crystal, space group, system, theory, remark, result, lab value
Sr11Ir4O24, I41/a, -, DFT-r2SCAN, -, centroid of the Sr-projected phonon DOS 130 cm⁻¹; centroid of the Ir-projected phonon DOS 196 cm⁻¹; centroid of the O-projected phonon DOS 391 cm⁻¹, -
wurtzite GaP, P63mc, -, DFT-r2SCAN, -, specific heat c at T = 300 K 0.434 kJ/(kg K), -
Mg2V2O7, C2/c, holes, r2SCAN + SOC, "The holes are so heavy that they may hop rather than move in bands, which the calculation assumes", 600 K Seebeck coefficient when doped to 1e+18 carriers per cubic centimeter 813 uV/K; 600 K Seebeck coefficient when doped to 1e+19 carriers per cubic centimeter 614 uV/K; 600 K Seebeck coefficient when doped to 1e+20 carriers per cubic centimeter 416 uV/K; 600 K Seebeck coefficient when doped to 1e+21 carriers per cubic centimeter 221 uV/K, -
NiTa2O6, P321, at 300 K, r2SCAN+U, -, cutoff frequency for 50% of the phonon heat transport 54 cm⁻¹; cutoff frequency for 90% of the phonon heat transport 137 cm⁻¹, -
HfGeTe4, Cmc21, -, r2SCAN + SOC, "The undoped crystal's own electrons and holes change the coefficient by 10 μV/K or more up to 10¹⁸ per cm³ at 600 K and up to 10¹⁹ at 900 K, and the second set's often at heavier doping and lower temperature too. Those values hang on the gap, and on giving electrons and holes the same relaxation time. r2SCAN usually makes a gap too narrow. HSE06 gives these bands a gap of 0.64 eV", undoped electrical conductivity over relaxation time along the a axis at 300 K 0.00058 ×10¹⁸ per Ω m s; undoped electrical conductivity over relaxation time along the a axis at 600 K 0.091 ×10¹⁸ per Ω m s; undoped electrical conductivity over relaxation time along the a axis at 900 K 0.69 ×10¹⁸ per Ω m s; undoped electrical conductivity over relaxation time along the b axis at 300 K 0.00039 ×10¹⁸ per Ω m s; undoped electrical conductivity over relaxation time along the b axis at 600 K 0.053 ×10¹⁸ per Ω m s; undoped electrical conductivity over relaxation time along the b axis at 900 K 0.33 ×10¹⁸ per Ω m s, -
ZrRhP, Pnma, -, HSE06 + SOC, -, intrinsic σ/τ at 300 K 15 ×10¹⁸ per Ω m s; intrinsic σ/τ at 600 K 22 ×10¹⁸ per Ω m s; intrinsic σ/τ at 900 K 30 ×10¹⁸ per Ω m s, -
K5La4Si4O16F, I-4, electrons, r2SCAN + SOC, "The electrons are so heavy that they may hop rather than move in bands, which the calculation assumes", 900 K Seebeck coefficient when doped to 1e+18 carriers per cubic centimeter -898 uV/K; 900 K Seebeck coefficient when doped to 1e+19 carriers per cubic centimeter -700 uV/K; 900 K Seebeck coefficient when doped to 1e+20 carriers per cubic centimeter -502 uV/K; 900 K Seebeck coefficient when doped to 1e+21 carriers per cubic centimeter -304 uV/K, -
BaNbVO6, P3, -, DFT-r2SCAN, signs depend on the cell's orientation, piezoelectric constant d11 -5.0 pC/N; piezoelectric constant d14 -10.5 pC/N; piezoelectric constant d15 11.3 pC/N; piezoelectric constant d22 4.5 pC/N; piezoelectric constant d31 0.5 pC/N; piezoelectric constant d33 2.8 pC/N, -
CaZrSi2O7, C2, at 300 K, DFT-r2SCAN, -, median mean free path (MFP) of heat-conducting phonons 7.0 nm; κ-weighted median phonon speed 3.3 km/s; median phonon lifetime (heat-carrying modes) 2.0 ps, -
Lu3TaO7, P-1, conduction-band electrons, HSE06 + SOC, -, 900 K Seebeck coefficient when doped to 1e+18 carriers per cubic centimeter -753 uV/K; 900 K Seebeck coefficient when doped to 1e+19 carriers per cubic centimeter -555 uV/K; 900 K Seebeck coefficient when doped to 1e+20 carriers per cubic centimeter -357 uV/K; 900 K Seebeck coefficient when doped to 1e+21 carriers per cubic centimeter -166 uV/K, -
ScAl(BO3)2, R-3, at T = 300 K, DFT-r2SCAN, -, cubic anharmonic force as a percentage of the harmonic force at classical thermal displacements 12; 4ph percentage of the scattering rate of heat-carrying modes 3; wave-like tunneling share of κL in percent 2, -
rhombohedral BaBiO3, -, -, DFT-HSE06, -, electronic part of the relative permittivity (εel) 6.99; refractive index 2.64; birefringence δ 0.080; R (below Eg) 0.204; clamped-ion polarisability 13.2 Å³ per formula unit, BaBiO3 (C2/m): electronic permittivity = 5 (fit of reflectivity spectra)